- Ba2NiAg3Si2 (space group P3m1): DFT (r2SCAN) cell volume per atom 24 Å³/atom
- tetragonal RuAl<sub>2</sub> (space group I4/mmm, No. 139): DFT (r2SCAN) cell volume per atom 14 Å³/atom
- monoclinic C<sub>5</sub>H<sub>4</sub>N<sub>2</sub>O<sub>2</sub> (space group P2<sub>1</sub>/m, No. 11), -3% uniaxial strain parallel to [010]: PET-OMAD-S+D3(BJ) (machine-learned potential) cell volume per atom 9 Å³/atom [lab value: unstrained C5H4N2O2 (P21/m): volume 10.17 Å³/atom (293 K, diffraction)]
- monoclinic ordered YSc<sub>0.5</sub>Al<sub>0.5</sub>N<sub>2</sub> (space group C2/m, No. 12): DFT (PBEsol) cell volume per atom 12 Å³/atom
- orthorhombic Cu<sub>2</sub>Bi<sub>2</sub>TiO<sub>4</sub>SeS (space group Cmcm, No. 63): DFT (PBEsol) cell volume per atom 14 Å³/atom
- Ti4MnCu3 (space group P4/mmm): DFT (LDA) (remark: doubtful) cell volume per atom 13 Å³/atom
- rhombohedral CIN (space group R3m, No. 160), 4 GPa: DFT (LDA) cell volume per atom 19 Å³/atom
- B2 plutonium selenide: mBEEF cell volume per atom 23 Å³/atom [lab value: PuSe (Fm-3m): volume 24.05 Å³/atom (diffraction)]
- triclinic C<sub>3</sub>S<sub>8</sub> (space group P-1, No. 2), 3 GPa: r2SCAN+D3(BJ) cell volume per atom 18 Å³/atom [lab value: C3S8 (P-1) at ambient pressure: volume 20.98 Å³/atom (diffraction)]
- tetragonal RbTlCu<sub>2</sub>F<sub>6</sub> (space group I422, No. 97), 4 GPa: MACE-MPA-0 (machine-learned potential) cell volume per atom 14 Å³/atom
- kesterite-type copper zinc tin selenide, -3% uniaxial strain parallel to [100]: vdW-DF2 cell volume per atom 26 Å³/atom [lab value: unstrained Cu2ZnSnSe4 (I-42m): volume 22.93 Å³/atom (diffraction)]
- tetragonal IrS<sub>2</sub> (iridium(IV) sulfide) (space group P4<sub>2</sub>/mnm, No. 136): SCAN cell volume per atom 17 Å³/atom [lab value: IrS2 (Pnma): volume 16.54 Å³/atom (diffraction)]
- W2MoReSe8 (space group Imm2), +3% biaxial strain in the (010) plane: GFN1-xTB (tight binding) (remark: doubtful: it relaxed to a cell whose proportions differ from the given one's by over 8%) cell volume per atom 20 Å³/atom
- orthorhombic Sc<sub>5</sub>Sb<sub>4</sub>S (space group Immm, No. 71), -1.6% uniaxial strain parallel to [010]: DFT (PBEsol) cell volume per atom 23 Å³/atom
- trigonal BaIrRhO<sub>6</sub> (space group P312, No. 149), 2 GPa: DFT (PBEsol) cell volume per atom 14 Å³/atom
- InGaAl2BAs5 (space group Cm): hybrid DFT (HSE06) cell volume per atom 22 Å³/atom
- tetragonal Hf<sub>5</sub>Au<sub>3</sub> (space group P4/mmm, No. 123): DFT (r2SCAN) cell volume per atom 20 Å³/atom
- tetragonal Nb<sub>5</sub>MoMn<sub>4</sub> (space group P4/mmm, No. 123): DFT (PBEsol) cell volume per atom 14 Å³/atom
- monoclinic Fe<sub>2</sub>Co<sub>2</sub>Pd<sub>5</sub>Au<sub>3</sub> (space group Cm, No. 8): DFT (PBEsol) cell volume per atom 14 Å³/atom
- SnGeSi4 (space group P3m1): PET-OMAD-S (machine-learned potential) cell volume per atom 23 Å³/atom
- monoclinic Ba<sub>2</sub>P<sub>2</sub>O<sub>7</sub> (dibarium diphosphate) (space group C2/m, No. 12): MACE-MPA-0 (machine-learned potential) cell volume per atom 17 Å³/atom [lab value: Ba2P2O7 (Pnma): volume 16.33 Å³/atom (298 K, diffraction)]
- tetragonal Zn<sub>2</sub>GeO<sub>4</sub> (zinc orthogermanate) (space group I-42d, No. 122): DFT (PBEsol) cell volume per atom 12 Å³/atom [lab value: Zn2GeO4 (R-3): volume 13.41 Å³/atom (diffraction)]
- monoclinic In<sub>3</sub>Ga<sub>2</sub>AlP<sub>6</sub> (space group Pm, No. 6): DFT (r2SCAN) cell volume per atom 23 Å³/atom
- delta′-niobium mononitride (space group P6<sub>3</sub>/mmc, No. 194): optB88-vdW cell volume per atom 11 Å³/atom [lab value: volume 10.55 Å³/atom (diffraction)]
- C18H12N2S2 (space group P-1), at 8 GPa: r2SCAN+D3(BJ) cell volume per atom 8 Å³/atom
- WCrNi6 (space group Pmm2), +2% uniaxial strain along [010]: DFT (PBEsol) cell volume per atom 11 Å³/atom
- tetragonal SrSc<sub>2</sub>TiO<sub>6</sub> (space group P4/mmm, No. 123): hybrid DFT (HSE06) cell volume per atom 12 Å³/atom
- monoclinic manganous carbonate (space group P2/c), parallel spin configuration: DFT (r2SCAN) cell volume per atom 11 Å³/atom [lab value: MnCO3 (R-3c): volume 10.32 Å³/atom (diffraction)]
- orthorhombic WAu<sub>3</sub> (space group Pmmn, No. 59): DFT (r2SCAN) cell volume per atom 17 Å³/atom
- hexagonal Ni<sub>8</sub>CuAu<sub>3</sub> (space group P-6m2, No. 187), 3 GPa: DFT (PBEsol) cell volume per atom 12 Å³/atom
- monoclinic C<sub>5</sub>H<sub>8</sub>N<sub>4</sub>O<sub>4</sub> (space group Cc, No. 9): HSE06+D3(BJ) cell volume per atom 9 Å³/atom [lab value: volume 9.56 Å³/atom (293 K, diffraction)]
- rhombohedral ZnAl<sub>2</sub>Se<sub>4</sub> (zinc aluminum selenide) (space group R-3m, No. 166): r2SCAN+D3(BJ) cell volume per atom 23 Å³/atom [lab value: ZnAl2Se4 (I-4): volume 23.58 Å³/atom (diffraction)]